Calculated properties

AuPtRh8 (#123)
functional: r2SCAN
formation energy: 0.04 eV/atom

Ca2Si3 (Cmcm), (010) surface
functional: r2SCAN
work function: 1.84 eV

Ge2Zr (#63)
functional: BEEF-vdW
net magnetic moment: 0.00 μB/atom

InOSc3 (#221)
functional: r2SCAN
formation energy: -1.61 eV/atom

ITl (#63)
functional: r2SCAN+rVV10
net magnetic moment: 0.00 μB/atom

NdThP3Se (P21/m)
functional: r2SCAN
remark: 4f levels left out
computed least direct gap: 0.19 eV

1T-LiS2Ti (#164)
functional: r2SCAN+rVV10
formation energy: -1.65 eV/atom

gamma-H2V
functional: PBE
formation energy: -0.21 eV/atom

Ni2Sc2Zr (#148)
functional: r2SCAN
formation energy: -0.33 eV/atom

Zr2BCl2 (R-3m)
functional: rev-vdW-DF2
net magnetic moment: 0.00 μB/atom

Cu: the Cu(100) surface with 1 O and 1 H added, structure 8060dd
functional: r2SCAN
energy from the start: -0.41 eV

Cl4CuGa (#112)
functional: r2SCAN
net magnetic moment: 0.00 μB/atom

AgGeSr (#194)
functional: PBE
largest atomic moment: 0.08 μB
magnetisation: 0.04 T
size of the spin polarisation at Fermi level: 47 %
lead of parallel spins over the best other order: 9.1 meV per magnetic atom

CuAlO2 grown in a hydrogen ambient (10^−1 bar, 410 °C, anion share 0.62, Cu share 1) with Mg at a doping level of 10^19.3 cm⁻³ and given a post-growth anneal at 410 °C
functional: r2SCAN
remark: hydrogen from H2 or its compound with the anion, whichever gives it the lower chemical potential; an upper limit
log10 of the compensating charge per cm³: 12

ordered In0.5Al0.5F3 (#148)
functional: r2SCAN+rVV10
net magnetic moment: 0.00 μB/atom

CaF6Ti (#148)
functional: r2SCAN
volume: 16.6 Å³/atom
experimental value: CaF6Ti (R-3m): volume 16.99 Å³/atom (diffraction)